r²SCAN+rVV10 predicts that Cs2PdP2 (space group Cmcm) has a calculated Eg of 1.07 eV.

Experimentally, RuAsP (phase not stated) has an optical gap of 0.8 eV (298 K, approximate, sintered powder, diffuse reflectance). QSGW gives RuAsP (space group Pmn21) a calculated Eg of 0.94 eV.

Experiment gives SnS (orthorhombic (GeS-type, Pnma)) a band gap of 1.09 eV (single crystal, 300 K, optical absorption). HSE06+D3 predicts that tin monosulfide (SnS) (space group C2/m, No. 12) has a calculated Eg of 0.58 eV.

HSE06 predicts that Li3Al2Nb3O12 (space group R-3, No. 148) has a calculated Eg of 3.11 eV.

rev-vdW-DF2 predicts that KH2SI (space group Pmma, No. 51) has a calculated Eg of 3.71 eV.

HSE06 predicts that K2Hf(BO3)2 (space group R-3m) has a calculated Eg of 5.84 eV.

HSE06 gives Li2CeBr2Cl4 (space group C2/m, No. 12) a calculated Eg of 2.75 eV.

HSE06 predicts that AgHgSbI6 (space group R3, No. 146) has a calculated Eg of 2.04 eV.

r²SCAN+D4 predicts that GaNbF6 (space group R-3, No. 148) has a calculated Eg of 3.94 eV.

r2SCAN predicts that ZrOTe (space group P4/nmm, No. 129) has a calculated Eg of 0.90 eV.

HSE06 gives Rb2BeTiO4 (space group F-43m) a calculated Eg of 5.33 eV.

HSE06 gives vacancy-ordered double perovskite thallium zirconium chloride a calculated Eg of 4.52 eV.

HSE06 gives Mg5TaO3N3 (space group P31m, No. 157) a calculated Eg of 3.97 eV.

HSE06 predicts that Ba2ScHO3 (space group I4mm, No. 107) has a calculated Eg of 5.01 eV.

DD-r²SCANH with spin-orbit coupling gives CaHgOCl2 (space group C2/m, No. 12) a calculated Eg of 4.67 eV.

r²SCAN+rVV10 predicts that Mn4CrO5(OH)5 (space group Cm, No. 8) has a calculated Eg of 0.95 eV.

HSE06+D3 gives CsCd2Br5 (space group Cmmm, No. 65) a calculated Eg of 2.30 eV.

GW (G0W0@r²SCAN) gives TiSnO4 (space group Cmm2) a calculated Eg of 3.92 eV.

r2SCAN predicts that NaTi3N4 (space group C2/m, No. 12) has a calculated Eg of 0.00 eV.

r²SCAN+rVV10 predicts that Li4CdP2 (space group R3m, No. 160) has a calculated Eg of 1.53 eV.

r2SCAN gives K4P3H7 (space group R3, No. 146) a calculated Eg of 3.23 eV.

HSE06 gives BaGa2Po4 (space group I422) a calculated Eg of 0.37 eV.

In the lab, Ca2SnO4 (Pbam) shows a band gap of 5.05 eV. HSE06 gives Ca2SnO4 (space group Pbam) a calculated Eg of 4.50 eV.

r2SCAN predicts that NaScTi2O6 (space group Pm) has a calculated Eg of 3.03 eV.

r²SCAN+rVV10 predicts that Ti2AsPo2 (space group R-3m, No. 166) has a calculated Eg of 0.00 eV.

r2SCAN predicts that NaTl2Bi (space group Fm-3m) has a calculated Eg of 0.00 eV.

HSE06 gives TlAl2AsSe6 (space group P1, No. 1) a calculated Eg of 1.94 eV.

In the lab, Rb2PtI6 (Fm-3m) shows a band gap of 1.33 eV (powder). HSE06 predicts that rubidium hexaiodoplatinate (Rb2PtI6) (space group Fm-3m, No. 225) has a calculated Eg of 1.02 eV.

HSE06 gives RbTl2TaSe4 (space group I-42m) a calculated Eg of 2.90 eV.

HSE06 predicts that Cs2Cu2HfSe4 (space group C222) has a calculated Eg of 2.74 eV.

HSE06 gives tellurium diiodide (TeI2) (space group C2/m, No. 12) a calculated Eg of 0.75 eV.

Experimentally, Ag3SbS3 (R3c) has a band gap of 1.77 eV (single crystal, thermal gap from intrinsic conductivity, conductivity vs temperature). DD-r²SCANH with spin-orbit coupling gives silver thioantimonite (Ag3SbS3) (space group P21/c, No. 14) a calculated Eg of 2.41 eV.